Hartree-Fock gives RbAsS2 [Cc] a volume of 37 Å³/atom. DFT-PBEsol predicts that GaAl2P3 [P31m] has a volume of 20 Å³/atom. DFT-PBEsol gives CsNaMg2As2 [P4mm] a softest optical mode frequency at q = 0 (negative if unstable) of 60.44 cm-1. DFT-r2SCAN predicts that body-centered cubic V has a volume of 13 Å³/atom. In experiments on it, the volume is 13.83 Å³/atom (298 K, diffraction). PBE0-1/3 gives AgCuBi2Se4 [I-4] (at 4 GPa) a volume of 28 Å³/atom. DFT-PBEsol predicts that MoAg3 [Pmmm] has a softest optical mode frequency at q = 0 (negative if unstable) of 63.91 cm-1. DFT-PBEsol predicts that HfTiNiSi3 [Amm2] has a bulk modulus K of 143 GPa. BEEF-vdW predicts that TiTaNb2 [F-43m] has a ΔH_f of 0.0 eV/atom. HISS predicts that RbCdClBr2 [P2_1/m] ((001) biaxial strain, ε = -1.5%) has a theoretical E_g (direct) of 4.925 eV. PBEsol+DMFT gives TiFeCo3Au [R3m] a largest long-lived d-shell local moment in the paramagnetic state of 2.029 Bohr magnetons and a largest instantaneous d-shell magnetic moment of 2.450 Bohr magnetons. DFT-HSE06 predicts that Al2B2PAs3 [Cm] has a theoretical band-gap energy of 1.2 eV. PET-OMat-S (machine-learned potential) gives Ga2AlP2As [Imm2] a G_VRH of 45.22 GPa, a Young's modulus (Voigt–Reuss–Hill average) of 112.2 GPa, a ν (Hill average) of 0.241, an empirically estimated Vickers hardness of 6.829 GPa, a polycrystalline P-wave velocity of 5.858 km/s and a transverse elastic wave velocity in the polycrystal of 3.423 km/s. rev-vdW-DF2 predicts that ThSe2Cl2 [C2/m] has a ΔH_f of -1.7 eV/atom. SevenNet-l3i5 (machine-learned potential) gives AlHfPtPd [F-43m] a ΔH_f of -1.0 eV/atom. DFT-HSE06 gives NiB [Pnma] a softest optical mode frequency at q = 0 (negative if unstable) of 172.7 cm-1. BEEF-vdW predicts that Hf3ZrCl8 [R3m] has a hole eff. mass (directional harmonic avg.) of 0.628 m0, a G_VRH of 19.75 GPa, a Young's modulus (Voigt–Reuss–Hill average) of 49.67 GPa, a C11 of 135.7 GPa, a C12 of 23.56 GPa and a C13 of 8.93 GPa. rev-vdW-DF2 predicts that K6O2S [P-31m] has a theoretical band-gap energy of 0.7 eV. DFT-HSE06 predicts that HfPt3 [Pm-3m] (cell parameters taken from VPt3) has a softest optical mode frequency at q = 0 (negative if unstable) of 139.7 cm-1. DFT-r2SCAN predicts that CaMgZn2Al [I-4m2] has a unit-cell edge length a of 4.281 Å, a length of lattice vector c of 11.23 Å, a theoretical density of 3.583 g/cm3 and a ⟨d_NN⟩ of 2.697 Å. GFN1-xTB (tight binding) predicts that GaAl3SbAs3 [R3m] (uniaxial strain ε = -3.6% along [1-100]) has a softest optical mode frequency at q = 0 (negative if unstable) of 18.35 cm-1. r²SCAN+rVV10 predicts that Ir2CoAl4 [R-3m] has a volume of 14 Å³/atom. EAM (force field) predicts that Co7Al2 [P-3m1] has a volume of 12 Å³/atom. MACE-MPA-0+D3(BJ) (machine-learned potential) gives Hf2TiSnC4 [P3m1] a ΔH_f of 0.0 eV/atom. DFT-PBEsol predicts that Rb2CdF2Cl2 [I4/mmm] (at 1.5 GPa) has a static ε_r of 6.